Simulation summary

## Cs2CdClI3 (space group #71)
rSCAN results
electron effective mass m*: 0.46 mₑ

## Ti5In11 (space group #99)
PET-OMAD-S (machine-learned potential) results
V/N: 20 Å³ per atom

## Ta3Co5 (space group #65), -2.4% uniaxial strain along [010]
DFT (r2SCAN) results
a: 6.944 Å
unit cell dimension b: 7.608 Å
unit cell dimension c: 3.882 Å
density: 13.56 g cm⁻³
mean NN distance: 2.513 Å
minimum first-shell distance around Co: 2.488 Å

## C5H3I2N (space group #42)
PBEsol+D3(BJ) results
reciprocal of the direction-averaged inverse hole effective mass: 0.833 mₑ

## TiCo (space group #123), on the lattice of TiIr
hybrid DFT (HSE06) results
remark: doubtful
theoretical band-gap energy: 0.0 eV
measured: unstrained TiCo (Pm-3m): band gap = 0 eV (a metal, no gap)

## Hf2TlN (space group R3m)
DFT-PBEsol results
V/N: 17 Å³ per atom

## Fe3Ge (space group #223)
mBEEF results
D(E) averaged from about 0.2 eV below to about 0.2 eV above EF: 0.401 states/eV per atom
spin polarization near EF: -27.17 %
maximum site-projected spin moment: 2.695 μB
measured: Fe3Ge (Pm-3m): ordered moment = 2.2 μB (for Fe, by magnetisation measurements)

## CaNiO2 (space group #123), at 4 GPa
DFT (r2SCAN) results
remark: doubtful
net spin moment: 0.1 μB per atom

## ZrTa4Mo (space group #38), -3% biaxial strain in the (010) plane
DFT-PBEsol results
D(E) averaged from about 0.2 eV below to about 0.2 eV above EF: 1.307 states/eV per atom
energy relative to the unstrained structure: 24.51 meV per atom
average in-plane stress (tensile positive): -7.611 GPa

## CsYHgSe3 (space group #63), +0.75% uniaxial strain along [010]
DFT (r2SCAN) results
reciprocal of the direction-averaged inverse hole effective mass: 0.491 mₑ
energy relative to the unstrained structure: 0.129 meV per atom
uniaxial stress (tension positive): 0.212 GPa

## tetragonal SrZrO3 (space group I4/mcm)
DFT-PBEsol results
V/N: 14 Å³ per atom
measured: SrZrO3 (Pnma): volume = 13.79 Å³/atom (diffraction)

## yttrium oxyiodide (space group #166)
rev-vdW-DF2 results
reciprocal of the direction-averaged inverse hole effective mass: 0.694 mₑ
Hill shear modulus: 20.83 GPa
E_Hill: 52.96 GPa
C11: 111.7 GPa
C12: 36.34 GPa

## Pt2PdSe6 (space group #162), +2.25% shear strain between [11-20] and [1-100]
r²SCAN+D3(BJ)-ATM results
D(E) averaged from about 0.2 eV below to about 0.2 eV above EF: 0.238 states/eV per atom
energy relative to the unstrained structure: 1.830 meV per atom
τ: 1.261 GPa

## In2Al6Sb5As3 (space group #156)
r²SCAN+rVV10 results
lowest photon energy hν with α ≥ 10 μm⁻¹: 2.466 eV
reflectance R at λ = 589 nm: 34.26 %
n at 589 nm: 3.810
k (589 nm): 0.212
n at 193 nm: 1.066
k (193 nm): 2.397

## Ta2WFe (space group #123), spins alternating (001) planes
DFT-PBEsol results
net spin moment: 0.0 μB per atom

## α-SnS (space group Pnma), +0.8% biaxial strain in the (001) plane
LAK results
reciprocal of the direction-averaged inverse hole effective mass: 0.556 mₑ
measured: unstrained SnS (orthorhombic, Pnma): hole mass = 0.95 m_e (density-of-states)

## CrRh2S4 (space group #227)
DFT-PBEsol results
formation enthalpy: -0.5 eV per atom

## In4Ga2P5As (space group #156), +3% uniaxial strain along [1-100]
PET-MAD-S 1.6 (machine-learned potential) results
energy relative to the unstrained structure: 5.831 meV per atom
uniaxial stress (tension positive): 2.619 GPa

## H4NiO2F2 (space group #12)
MS-PBEl results
lowest photon energy hν with α ≥ 10 μm⁻¹: 6.253 eV
reflectance R at λ = 589 nm: 4.852 %
n at 589 nm: 1.565
k (589 nm): 0.000
n at 193 nm: 1.925
k (193 nm): 0.270

## TiTaNiCu2 (space group #129), -2.4% biaxial strain in the (110) plane
DFT-PBEsol results
V/N: 13 Å³ per atom

## MgBi2Te4 (space group R-3m)
DFT (LDA) results
electron effective mass m*: 0.12 mₑ

## ZrVSnS6 (space group #156)
optPBE-vdW results
remark: doubtful: it includes the strain energy of another functional's geometry
formation enthalpy: -1.0 eV per atom

## Pu2Rh2In (space group #127), +0.8% uniaxial strain along [100]
DFT-PBEsol results
V/N: 20 Å³ per atom

## titanium orthosilicate (space group #88), +3% uniaxial strain along [110]
DFT (r2SCAN) results
V/N: 9 Å³ per atom

## RuCo2NiRh2Al6 (space group #25)
DFT-PBEsol results
V/N: 12 Å³ per atom

## Ni2Co4Al3 (space group P-3m1), on the lattice of Ti2Co4Al3
DFT (r2SCAN) results
net spin moment: 0.8 μB per atom

## MgHg2Zn3Te6 (space group #25), at 3 GPa
DSH+SOC results
theoretical smallest direct gap: 1.628 eV

## YCuO3 (space group #167)
hybrid DFT (HSE06) results
remark: doubtful: it includes the strain energy of another functional's geometry
formation enthalpy: -1.9 eV per atom

## FeAuSb4 (space group #10), +3% biaxial strain in the (001) plane
DFT (r2SCAN) results
V/N: 24 Å³ per atom

## CdPtSn (space group #216)
AM05 results
D(E) averaged from about 0.2 eV below to about 0.2 eV above EF: 0.406 states/eV per atom
average Fermi velocity: 10.35 10⁵ m/s

## GaAl4BAs6 (space group #156)
DFT-PBEsol results
compression modulus: 76 GPa

## T′-phase lanthanum cuprate
MACE-MPA-0 (machine-learned potential) results
V/N: 15 Å³ per atom
measured: La2CuO4 (Cmce): volume = 13.58 Å³/atom (diffraction)